Q: What does r2SCAN meta-GGA give for NbPtSi (Pnma)?
A: The density of states within about 0.4 eV of the Fermi energy is 0.527 states/eV per atom.

Task: estimate the r2SCAN meta-GGA result for orthorhombic GeHgS (#59) (remark: doubtful: it relaxed to a cell whose proportions differ from the given one's by over 8%).
Answer: volume 25.3 Å³/atom

Task: estimate the DFT (PBEsol) result for CsNiS2 (R-3m).
Answer: density of states within about 0.4 eV of the Fermi energy 0.682 states/eV per atom, spin polarization near the Fermi level 35.72 % and maximum site-projected spin moment 0.580 Bohr magnetons

Task: estimate the AM05 result for cubic ReSSe (#216).
Answer: computed Eg 0.35 eV
Experimentally, ReSSe (alloy, P-1) has an optical gap of 1.39 eV (exciton peak in optical absorption).

Q: What does DFT (PBEsol) give for orthorhombic ordered Sn0.5Ge0.5Se2 (#17) (2 + 2 superlattice)?
A: The threshold energy for strong absorption (10 per micrometer) is 1.820 eV, the R at 589 nm is 38.16 %, the optical constant n at 589 nm is 3.729, the imaginary part of the refractive index at 589 nm is 1.325, the optical constant n at 193 nm is 1.590 and the imaginary part of the refractive index at 193 nm is 2.158.

Q: What does MACE-MPA-0 (machine-learned potential) give for tetragonal Co3Mn (#123)?
A: The formation energy is 0.06 eV atom⁻¹.

Task: estimate the HSE12 result for hexagonal FeSe2Zr6 (#189).
Answer: volume 19.1 Å³/atom

Q: What does DFT (PBEsol) give for tetragonal S4SnTi (#82) (1 + 1 superlattice)?
A: The electron band mass is 0.65 m_0.

Q: What does DFT (PBEsol) give for orthorhombic AlCuPd2 (#51) (4 + 4 superlattice)?
A: The volume is 13.5 Å³/atom.

Q: What does PET-OMat-S (machine-learned potential) give for RhPt2AlGa (Cmmm) (1 + 1 superlattice)?
A: The formation energy is -0.71 eV atom⁻¹.

Task: estimate the r2SCAN meta-GGA result for orthorhombic CoHfNiZr (#38).
Answer: lattice parameter along the a axis 4.067 angstrom, b-axis length 3.207 angstrom, unit cell dimension c 9.813 angstrom, density 10.05 g/cm³, ⟨dNN⟩ 2.637 angstrom and average distance between Co and its 9 nearest neighbours 2.666 angstrom

Q: What does r2SCAN meta-GGA give for M'-yttrium tantalate?
A: The formation energy is -3.60 eV atom⁻¹.
Experiment gives YTaO4 (P2/c) a formation enthalpy of -2067 kJ/mol, or -3.571 eV/atom (M' monoclinic, powder, 298 K, oxide melt solution calorimetry with literature oxide enthalpies).

Task: estimate the LAK result for monoclinic Ge2Ni2PdPt (#11) (2 + 2 superlattice).
Answer: density of states within about 0.4 eV of the Fermi energy 0.229 states/eV per atom

Task: estimate the DFT (PBEsol) result for orthorhombic HfInMgZr (#47) (2 + 2 superlattice).
Answer: formation energy -0.15 eV atom⁻¹

Q: What does HSE06 hybrid DFT give for hexagonal strontium oxide (SrO) (#194)?
A: The computed Eg is 4.54 eV.
In the lab, SrO (Fm-3m) shows a band gap of 5.77 eV.

Task: estimate the WC result for TiAlRu (Pmmm) (1 + 1 superlattice).
Answer: density of states within about 0.4 eV of the Fermi energy 0.752 states/eV per atom